Simulation summary

Formula  Symmetry  Case  lab value  Method  Result
rhombohedral Al₄InP₃As₂ (112̄0) surface  R3m  slab thickness = 6.0 Å  -  DFT-PBE  ⟨dNN⟩ 2.395 angstrom; vertical distance between the film's topmost and bottommost nuclei 4.700 angstrom; minimum interatomic distance 2.329 angstrom
wurtzite CdS (112̄0) surface  P6₃mc  slab thickness = 4.1 Å  CdS (P63mc): electron affinity = 4.8 eV (single crystal, photoemission)  HSE06@PBE  E_vac − E_CBM 3.52 eV
tetragonal Pb₂SSe (110) surface  P4mm  slab thickness = 15.3 Å  -  DFT (LDA)  E_vac − E_CBM 4.15 eV
α-Ga2O3  R-3c  -  Ga2O3 (C2/m): volume = 10.44 Å³/atom (273 K, diffraction)  PET-MAD-S 1.6 (machine-learned potential)  atomic volume 9.7 Å³/atom